Computed values

Calculations on SrSnO3 [Imma] with DFT (PBEsol) (remark: doubtful: it includes the strain energy of another functional's geometry) yield an energy relative to the I4/mcm structure of -4.71 meV/atom.
Measurements on LiBr (Fm-3m) find a band gap of 7.6 eV. With HSE06@PBE, we obtain for NaCl-type LiBr a computed smallest direct gap of 6.161 eV.
In experiments on YTaO4 (phase not stated) at ambient pressure, the optical gap is 5.2 eV (luminescence excitation spectrum). Calculations on YTaO4 [P-4m2] (at 2 GPa) with DFT (PBEsol) yield a computed band gap of 2.4 eV.
In the lab, unstrained SnSe2 (CdI2 type (C6), P-3m1) shows a = 3.799 Å. In the lab, unstrained SnSe2 (trigonal, P-3m1) shows a density of 6.01 g/cm³. Calculations on 1T-SnSe2 [P-3m1] (-2.25% uniaxial strain along [0001]) with PBE+D3(BJ) yield a lattice constant a of 3.855 Å, a lattice constant c of 5.872 Å, a density of 6.079 g/cm³, a mean distance to the nearest neighbour of 2.733 Å, a shortest distance from Se to its first shell of neighbours of 2.733 Å and a longest distance from Se to its first shell of neighbours of 2.733 Å.
Calculations on 2H-NbSe2 [P63/mmc] (+1% biaxial strain in the (0001) plane, other dimensions held) with optB88-vdW yield a density of states within about 0.2 eV of the Fermi level of 0.949 states/eV per atom.
With PET-OMat-S (machine-learned potential), we obtain for HfZrN2 [P-6m2] (remark: without LO-TO splitting) a top optical phonon of 626 cm⁻¹.
Calculations on ceria (CeO2) [Fm-3m] with DFT (PBE) yield a lowest optical phonon at the zone centre (negative if imaginary) of 255.6 cm⁻¹.
With rev-vdW-DF2, we obtain for monoclinic ZnSn₃O₄ [No. 12] a mean distance from the Zn site to its 2 nearest neighbours of 2.010 Å.
With DFT (PBEsol), we obtain for BaNa2S2 [P-3m1] (on the lattice of BaAg2S2) (remark: without LO-TO splitting) a top optical phonon of 272 cm⁻¹.
When unstrained C (diamond, Fd-3m) is measured, a = 3.567 Å (natural diamond) and the density is 3.5 g/cm³ (300 K). Calculations on cubic diamond (C) (-1.5% biaxial strain in the (111) plane) with DFT (PBE) yield a lattice constant a of 3.540 Å, a density of 3.598 g/cm³, a mean distance to the nearest neighbour of 1.528 Å, a shortest distance from C to its first shell of neighbours of 1.528 Å, a longest distance from C to its first shell of neighbours of 1.548 Å and a strain normal to the (111) plane of 0.164 %.
Calculations on orthorhombic Sn₂CGe [No. 31] with PBE+D3 (remark: doubtful: it includes the strain energy of another functional's geometry) yield an energy of formation of 0.6 eV per atom.
Calculations on zinc blende BeO (+1.6% biaxial strain in the (111) plane) with DFT (r2SCAN) yield an energy relative to the unstrained cell of 5.618 meV/atom and a mean in-plane stress, positive in tension of 8.483 GPa.
With DFT (r2SCAN), we obtain for Ti5RuAl10 [P4mm] a lattice constant a of 3.894 Å, a lattice constant c of 16.30 Å, a density of 4.100 g/cm³ and a mean distance to the nearest neighbour of 2.744 Å.
Calculations on Pb3HfNb2O9 [Cmmm] (+1.2% biaxial strain in the (001) plane) with DFT (PBE) yield a volume of 14 Å³ per atom.
With DFT (PBEsol), we obtain for orthorhombic ZnMgO₂ [No. 31] (-1% biaxial strain in the (001) plane) a longest distance from O to its first shell of neighbours of 2.020 Å and a strain normal to the (001) plane of 1.428 %.
Calculations on a sheet of SnS₂ (on the lattice of WS2) with hybrid DFT (HSE06) (remark: doubtful: this k-mesh is coarse for a metal) yield a work function of 5.3 eV.